DFT results

Ag3NiCo3Ru [P1], P1 order with 47% unlike pairs
functional: r2SCAN
average DOS within approximately ±0.4 eV of the Fermi level: 0.763 states/eV per atom
spin polarization P close to the Fermi level: -56.51 %
max. atomic spin moment ms: 2.081 μ_B

Co3U [R-3m], +1.5% biaxial strain in the (0001) plane
functional: r2SCAN-L
average DOS within approximately ±0.4 eV of the Fermi level: 1.626 states/eV per atom

NbMoRu2Co2 [Cm], -1% biaxial strain in the (001) plane
functional: PBEsol
average DOS within approximately ±0.4 eV of the Fermi level: 1.044 states/eV per atom
ΔE vs. the undeformed cell: 4.243 meV/atom
half-trace of the in-plane stress tensor (compression negative): -5.023 GPa

CrAu4 [I4/m], spins up-up-down
functional: HSE06
average DOS within approximately ±0.4 eV of the Fermi level: 0.271 states/eV per atom
spin polarization P close to the Fermi level: 1.68 %
max. atomic spin moment ms: 3.910 μ_B
ΔE relative to the FM-initialised state: -35.64 meV per Cr atom
experiment: CrAu4 (Au4X structure, I4/m): ordered moment 3.2 μB (for Cr, literature magnetic measurement)

AuAgMo16 [C2/m]
functional: r2SCAN+SOC
average DOS within approximately ±0.4 eV of the Fermi level: 0.813 states/eV per atom

Mn2IrRh2PtAl2 [P-4m2], P-4m2 order with 33% unlike pairs
functional: HSEsol
average DOS within approximately ±0.4 eV of the Fermi level: 0.136 states/eV per atom
spin polarization P close to the Fermi level: 18.18 %
max. atomic spin moment ms: 4.165 μ_B

Pb3Si13 [R3m], +3% uniaxial strain along [0001], other dimensions held
functional: PBEsol
average DOS within approximately ±0.4 eV of the Fermi level: 0.204 states/eV per atom
ΔE vs. the undeformed cell: 8.070 meV/atom
σ (uniaxial, tension positive): 3.511 GPa

CaPd4O8 [R-3m]
functional: r2SCAN
remark: doubtful: the average over energy may be far from the value at the Fermi level itself, and can even change the other way
average DOS within approximately ±0.4 eV of the Fermi level: 0.752 states/eV per atom

PtFeBaP2 [F222]
functional: BLYP
average DOS within approximately ±0.4 eV of the Fermi level: 0.626 states/eV per atom
max. atomic spin moment ms: 1.752 μ_B

niobium(IV) telluride (NbTe2) [P63/mmc], -1% biaxial strain in the (0001) plane
functional: r2SCAN+D3(BJ)
average DOS within approximately ±0.4 eV of the Fermi level: 0.628 states/eV per atom
ΔE vs. the undeformed cell: 2.229 meV/atom
half-trace of the in-plane stress tensor (compression negative): -1.202 GPa

BiTi2Sc2Sb [I4mm]
functional: r2SCAN+SOC
average DOS within approximately ±0.4 eV of the Fermi level: 1.059 states/eV per atom

Pt9MnHf2 [P4/mmm], spins alternating (100) planes
functional: PBEsol
average DOS within approximately ±0.4 eV of the Fermi level: 0.570 states/eV per atom
max. atomic spin moment ms: 3.990 μ_B